compound	symmetry	case	measured	functional	remark	result
α-MoSi2	I4/mmm	-	formation enthalpy -131.8 kJ/mol (tetragonal, 298 K)	HSE06+D3	-	formation energy -0.7 eV per atom
C11b WSi2	-	-	bulk modulus 222 GPa	optB88-vdW	-	bulk modulus 208 GPa
chalcopyrite InAgS2	I-42d, no. 122	-	band gap 1.9 eV (chalcopyrite, direct, at unspecified low temperature, electroreflectance)	revTPSS	-	calculated least direct gap 0.48 eV
orthorhombic PbCl2	-	-	a = 7.605 Å (compiled crystal data, on the paper's own axes)	r2SCAN+rVV10	-	lattice constant a 7.565 Å; lattice constant b 4.520 Å; lattice constant c 9.050 Å
Co3LuB2	P6/mmm, no. 191	-	-	revPBE+D3	-	magnetic moment 0.0 μB per atom
beta-CdTeO3	Pnma, no. 62	-	CdTeO3 (phase not stated): formation enthalpy -645.6 kJ/mol (crystalline)	LDA	-	formation energy -1.3 eV per atom
C15 Fe2Gd	Fd-3m, no. 227	-	-	BEEF-vdW	-	spin moment of Gd 7.41 μB; spin moment of Fe 2.35 μB
NiDySb	F-43m, no. 216	-	a = 6.298 Å (MgAgAs type (half-Heusler))	vdW-DF2	-	lattice constant a 6.532 Å
Bi2Mo2O9	P21/c	-	-	GGA-PBE	without LO-TO splitting	highest zone-center phonon 898 cm⁻¹
half-Heusler FeNbSb	-	-	-	BLYP	-	formation energy -0.3 eV per atom
Cr2ZnSe4	Fd-3m, no. 227	-	optical gap 1.28 eV (at room temperature, by optical measurement, on a single crystal)	PBE+U	-	calculated least direct gap 0.68 eV
stannite-type SnZnCu2Se4	-	-	volume 22.93 Å³/atom (diffraction)	PBE0	-	volume 23 Å³ per atom
Pb5Ge3O11	P3	-	-	vdW-DF2	-	formation energy -1.6 eV per atom
scheelite-type MoCaO4	-	-	static permittivity 10.79 (scheelite, tetragonal, ceramic, microwave dielectric measurement)	r²SCAN	-	static dielectric constant 11
Fe5Y3O12	Ia-3d, no. 230	-	saturation moment per atom 0.25 μB (garnet, 0 K)	PBE0	-	magnetic moment 0.2 μB per atom
Pd2MnSn	Fm-3m	-	-	MACE-MPA-0 (a learned potential that was trained on PBE), at its own relaxed structure and not DFT's	-	formation energy -0.4 eV per atom
Mo3Sb7	Im-3m, no. 229	-	a = 9.559 Å (cubic Ir3Ge7-type, single crystal, X-ray diffraction)	PBE0	-	lattice constant a 9.541 Å
ReB4	P63/mmc, no. 194	-	-	rev-vdW-DF2	-	isotropic shear modulus 221 GPa; isotropic Young's modulus 536 GPa; isotropic Poisson's ratio 0.214; elastic constant C11 571 GPa; elastic constant C12 129 GPa; elastic constant C13 123 GPa
CaF2	Fm-3m, no. 225	-	volume 13.59 Å³/atom (298 K, diffraction)	GGA-PBE	-	volume 14 Å³ per atom
aragonite-type SrCO3	-	-	a = 6.023 Å (powder X-ray diffraction, on the paper's own axes)	GGA-PBE	-	lattice constant a 6.143 Å; lattice constant c 8.486 Å
RhAs3	Im-3, no. 204	-	-	r2SCAN+rVV10	-	cohesive energy 4.25 eV per atom
ZrGeO4	I41/a, no. 88	-	-	MS2	-	elastic constant C33 317 GPa; elastic constant C44 74.4 GPa; elastic constant C66 96.8 GPa
cubic Lu2O3	-	-	-	vdW-DF3-opt2	-	elastic constant C33 237 GPa; elastic constant C44 79.2 GPa; elastic constant C66 79.2 GPa
L21 InTiPd2	-	-	a = 6.365 Å	PBE0	-	lattice constant a 6.421 Å
C15 Co2Sc	-	-	formation enthalpy -97.5 kJ/mol (give or take 0.022, by direct synthesis calorimetry)	GGA-PBEsol	-	formation energy -0.4 eV per atom
fluorite-type PrH2	-	-	formation enthalpy -47.4 kcal/mol (298 K)	r2SCAN0	-	formation energy -0.8 eV per atom
rhombohedral Bi2Se3	R-3m	-	volume 28.38 Å³/atom (diffraction)	BLYP	it relaxed far from the starting structure	volume 48 Å³ per atom
anatase TiO2	-	-	highest zone-centre phonon 639 cm⁻¹ (anatase, powder, Raman)	rev-vdW-DF2	without LO-TO splitting	highest zone-center phonon 611 cm⁻¹
filled skutterudite Os4CeP12	-	-	optical gap 0.3 eV (filled skutterudite, optical)	rVV10	-	calculated least direct gap 0.18 eV
InNd4SbS9	P43212, no. 96	r²SCAN-relaxed geometry	-	G0W0@r2SCAN	4f levels left out	calculated least direct gap 3.55 eV
C15 V2Ta	-	-	-	MS2	-	elastic constant C33 267 GPa; elastic constant C44 32.1 GPa; elastic constant C66 32.1 GPa
zinc-blende BP	F-43m, no. 216	-	zone-centre LO phonon 102 meV, zone-centre TO phonon 101.7 meV, or 820.3 cm⁻¹ (zincblende, 300 K)	PBEsol, harmonic, on the crystal relaxed again in that	-	highest phonon at Γ with LO-TO splitting 817 cm⁻¹; TO phonon at Γ 811 cm⁻¹